Simulation summary

Mg$_{2}$Cd$_{3}$S$_{4}$Se (Imm2) ((001)-plane biaxial strain: -0.75%) was studied in HSEsol, where its calculated electronic band gap equals 2.48 eV. Within PET-MAD-S 1.6 (machine-learned potential), Mg4Zn4S5Se3 (P3m1) is found to have a B$_{0}$ of 60 GPa. Within DFT-PBEsol, BaSr$_{2}$CaTe$_{4}$ (Cmmm) is found to have a lowest q = 0 optical phonon frequency ν$_{opt}$ (minus sign if imaginary) of 46.30 1/cm, a one-third of the trace of the high-frequency dielectric tensor of 6.465 and an isotropically averaged refractive index n(λ → ∞) of 2.543. Within DFT-r2SCAN, MgC2 (C2/m) (remark: without LO-TO splitting) is found to have a top zone-centre optical mode of 1948 1/cm. MgLaCu$_{2}$ (Fm$\bar{3}$m) ((111)-plane biaxial strain: +2.4%) was studied in optB88-vdW, where its V/N equals 20.1 Å³ per atom. Ga2AlN3 (P63mc) was studied in WC, where its calculated direct gap E$_{g}$,dir equals 2.589 eV. Experiment gives Ga2AlN3 (alloy, P63mc) a band gap of 4.09 eV (film, photoluminescence peak). CaPdSb$_{2}$O$_{6}$ (R3) was studied in DFT-PBEsol (remark: without LO-TO splitting), where its top zone-centre optical mode equals 673 1/cm. CdHg2ZnTe4 (P-4m2) (+1% biaxial strain in the (110) plane) was studied in evGW0@r2SCAN, where its calculated direct gap E$_{g}$,dir equals 0.676 eV. Within PET-OMat-S (machine-learned potential), Mg$_{2}$GeSe$_{4}$ (I$\bar{4}$2m) is found to have a single-crystal elastic constant C44 of 18.41 GPa, a Poisson's ratio (Voigt–Reuss–Hill average) of 0.310, a longitudinal sound velocity v$_{l}$ (polycrystalline) of 3.374 km s⁻¹, a polycrystalline shear wave velocity of 1.771 km s⁻¹ and a Debye characteristic temperature from elastic data of 193.3 K. Within AM05, ScCuAl$_{2}$ (P4/mmm) is found to have a density of states within about 0.2 eV of the Fermi energy of 0.524 states/eV per atom and an average Fermi velocity of 5.500 10⁵ m/s. Within optB88-vdW, Cd$_{2}$SnGeP$_{4}$ (I$\bar{4}$) is found to have a lowest q = 0 optical phonon frequency ν$_{opt}$ (minus sign if imaginary) of 55.83 1/cm. VRuCoSi$_{3}$ (R3m) (P = 6 GPa) was studied in DFT (LDA), where its V/N equals 13.3 Å³ per atom.